Computed values

| Crystal | Symmetry | System | Functional | Remark | Result | measured |
|---|---|---|---|---|---|---|
| SrAu2 | Fd-3m | - | optPBE-vdW | - | density of states N(E) averaged over approximately EF ± 0.2 eV 0.651 states/eV per atom | - |
| Sc-Au-Cu-Ag compound Sc4Au6CuAg | I4mm | - | HSEsol | - | calculated band gap Eg 0.00 eV | - |
| La-Rh-Zn compound La3RhZn2 | P4/mmm | - | DFT (LDA) | - | density of states N(E) averaged over approximately EF ± 0.4 eV 0.919 states/eV per atom | - |
| L12 Fe3Ge | - | biaxially strained by +0.8% in the (001) plane | BLYP | - | density of states N(E) averaged over approximately EF ± 0.2 eV 0.861 states/eV per atom; Fermi-surface average of vF 2.481 10⁵ m/s; spin polarization ratio near the Fermi energy -40.48 %; maximum spin magnetic moment on a single atom 2.249 Bohr magnetons; strain energy per atom 0.690 meV atom⁻¹; mean in-plane normal stress in the tension-positive convention 1.031 GPa | unstrained Fe3Ge (Pm-3m): ordered moment = 2.2 μB (for Fe, by magnetisation measurements) |
| vacancy-ordered double perovskite Rb2SeBr6 | - | - | DFT-HSE06 | - | calculated Eg^dir 2.913 eV | - |
| Hf6MoWCo4 | I4/mmm | - | PET-OMat-S (machine-learned potential) | - | V/N 16.6 A^3/atom | - |
| ScVO4 | Cmcm | - | DFT-r2SCAN | - | total-energy difference E − E_I41/amd 15.96 meV atom⁻¹ | - |
| GaAl2PSb2 | Imm2 | - | GAM | - | V/N 27.2 A^3/atom | - |
| SrPt2GeAl | I-4m2 | - | HSE03 | - | V/N 20.0 A^3/atom | - |
| MgIr2Ga | P4/mmm | - | PET-OMat-S (machine-learned potential) | without LO-TO splitting | maximum zone-center phonon frequency (no LO-TO splitting) 340 1/cm | - |
| RaBaSrSe3 | C2/m | - | r2SCAN+SOC | doubtful: it includes the strain energy of another functional's geometry | E_form -2.32 eV per atom | - |
| Rb2ZnF4 (rubidium tetrafluorozincate) | I4/mmm | in the Rb2CdF4 lattice | HSE06+BSE | - | lowest direct exciton binding energy 1.950 eV; lowest bright exciton energy 5.721 eV; n at 589 nm including e–h interaction 1.523 | - |